KNbO3 [Pm-3m] | PW91 | cell volume per atom: 13 Å3/atom; vs lab value: KNbO3 (P4mm): volume 12.98 Å³/atom (diffraction)